| Crystal | Space group | Case | Method | Remark | Calculated least direct gap [eV] | experiment |
|---|---|---|---|---|---|---|
| Ce3Ga3Ge2O10S3 | P-62c | on the r2SCAN structure | HISS | - | 4.52 | - |
| Na2Ga2GeS6 | Fdd2 | - | r²SCANh | - | 3.93 | band gap 3.1 eV (orthorhombic) |
| monoclinic Pb₄(BO₃)₂(SO₄) | P2₁/c, #14 | geometry optimized with r2SCAN | G₀W₀@PBE | - | 4.90 | band gap 4.03 eV (monoclinic) |
| Li2WO4 | R-3 | - | GGA-PBEsol | - | 5.20 | - |
| GaCl3 | C2/m | - | B3LYP | it relaxed far from the starting structure | 6.39 | - |
| HoCoO3 | Pnma | - | GGA-PBE | 4f levels left out | 0.38 | - |
| scheelite-type BaWO4 | I41/a | - | r²SCAN0 | - | 7.63 | - |
| hercynite (iron aluminate) | - | - | HSEsol | - | 3.53 | - |
| zincblende boron antimonide | - | - | vdW-DF2 | - | 1.81 | - |
| orthorhombic NaOsO₃ | Pnma, #62 | - | r²SCAN+rVV10 | - | 0.65 | band gap 0.1 eV (extrapolated to 0 K, by optical conductivity) |
| orthorhombic iodine | Cmce, #64 | structure from r2SCAN with the rVV10 vdW correction | PBE0 | - | 2.67 | band gap 1.3 eV |
| orthorhombic copper zinc silicon sulfide (Cu₂ZnSiS₄) | Pmn2₁, #31 | geometry optimized with r2SCAN | B3LYP | - | 3.00 | smallest direct gap 3.32 eV (wurtz-stannite, 300 K) |
| Ag2WO4 | Pnn2 | on the HSE06 structure | an optimally tuned hybrid with spin-orbit coupling | - | 4.69 | optical gap 3.22 eV (at an unstated temperature, on a commercial sample) |
| rhombohedral gadolinium iron borate (GdFe₃(BO₃)₄) | R32, #155 | - | r²SCAN+D3 | - | 1.96 | - |
| cubic scandium oxide | Ia-3, #206 | geometry optimized with r2SCAN | PBE0 | - | 6.45 | band gap 5.7 eV |
| SmScO3 | Pnma | on the r2SCAN structure | HSE | 4f levels left out | 6.23 | SmScO3 (Pnma): band gap 5.55 eV (film, ellipsometry) |